Computed values

According to PET-OMAD-S (machine-learned potential), SrSn4Se5 [Immm] (-1% uniaxial strain along [010]) (remark: without LO-TO splitting) has a highest optical phonon frequency at Γ of 193 cm^-1. According to PET-OMAD-S (machine-learned potential), RbTlIn2Cl4 [P2/m] (+3.6% biaxial strain in the (010) plane) has a strain energy per atom of 6.468 meV/atom and a half-trace of the in-plane stress tensor (compression negative) of 0.872 GPa. At the DFT-LDA level, YFe2SiGe [I4mm] shows a volume of 14.6 Å^3/atom. According to EAM (force field), NiAu3 [I4/mmm] has a total energy with respect to the P4/mmm structure of -0.84 meV/atom. According to DFT-LDA, CsNaMoCl6 [P312] (+2.4% biaxial strain in the (0001) plane, other dimensions held) has a total magnetic moment per atom of 0.22 μB/atom. At the GGA-PBEsol level, ordered PbSe0.5S1.5 [Pm] (remark: doubtful) shows an εs of 24.7. According to MACE-MPA-0 (machine-learned potential), ZrTaRu2 [Fm-3m] has a volume of 16.8 Å^3/atom. At the vdW-DF level, indium(III) telluride [P2_1/m] shows an enthalpy of formation of -0.33 eV/atom. Experimentally, In2Te3 (F-43m) has a formation enthalpy of -191.6 kJ/mol (298.15 K). According to HSE, PbGe4S2Se3 [R3m] has a computed minimum vertical band gap of 0.783 eV. At the HSE level, AlGa3P4 [P3m1] (+5.4% shear strain between [0001] and [1-100]) shows a lowest ω_opt(Γ) (< 0 if imaginary) of 65.84 cm^-1. According to r²SCAN, TaMoPd10 [C2/m] has a density of 12.35 g/cc, an average nearest-neighbor distance of 2.711 angstrom, a cell parameter a of 7.885 angstrom, a cell parameter along the b axis of 7.869 angstrom, a c lattice constant of 6.137 angstrom and a β (conventional cell) of 108.7 degrees. At the EV93 level, InPO2S2 [P1] (on the lattice of GaPO2S2) shows a computed band gap Eg of 2.96 eV. According to r2SCAN+D3(BJ), WSSe [P3m1] (remark: without LO-TO splitting) has a highest optical phonon frequency at Γ of 432 cm^-1. Measurements on WSSe (P3m1) find a highest zone-centre phonon of 422 cm⁻¹ (film, 1 layer, 10 K, Raman). According to PET-MAD-S 1.6 (machine-learned potential), TaV2 Laves phase [Fd-3m] (+1.6% biaxial strain in the (111) plane, other dimensions held) (remark: without LO-TO splitting) has a highest optical phonon frequency at Γ of 295 cm^-1. According to SevenNet-0 (machine-learned potential), AgLaZnIn2 [I4mm] has an elastic stiffness c44 of 14.83 GPa, a Poisson's ratio from the Hill-averaged bulk and shear moduli of 0.391, a polycrystalline longitudinal sound velocity of 3.203 km s⁻¹, a transverse elastic wave velocity in the polycrystal of 1.357 km s⁻¹ and a Debye temperature from elastic constants of 158.1 K. According to HSE, NiCu3Ag2 [P-3m1] (+2% uniaxial strain along [0001]) has a DOS near EF (about ±0.2 eV) of 0.326 states/eV per atom, a strain energy per atom of 2.846 meV/atom and an applied uniaxial stress (σ > 0 for tension) of 3.157 GPa. According to PET-OMat-S (machine-learned potential), CaSnTe2 [P4/mmm] has an enthalpy of formation of -0.97 eV/atom. According to r2SCAN+D3(BJ)-ATM, Mg2MoO5 [Cmcm] (remark: without LO-TO splitting) has a highest optical phonon frequency at Γ of 865 cm^-1. According to RPA@r2SCAN, ScVB4 [Immm] has an enthalpy of formation of -0.82 eV/atom. At the GGA-PBEsol level, NaBeP [P6_3/mmc] shows a volume of 16.9 Å^3/atom. At the HSE level, PtCoO2 [R-3m] (+2.4% biaxial strain in the (0001) plane, other dimensions held) shows a lowest ω_opt(Γ) (< 0 if imaginary) of 166.8 cm^-1. According to HSE, Cd2InAl3O8 [R-3m] has a computed minimum vertical band gap of 3.741 eV. According to r²SCAN, ordered Sc0.25Ga0.25Al0.5N [Cmmm] (+1.5% uniaxial strain along [100], other dimensions held) (remark: without LO-TO splitting) has a highest optical phonon frequency at Γ of 748 cm^-1. At the DFT-LDA level, ordered W1.5Mo1.5Al [Pmm2] shows a DOS near EF (about ±0.2 eV) of 0.448 states/eV per atom.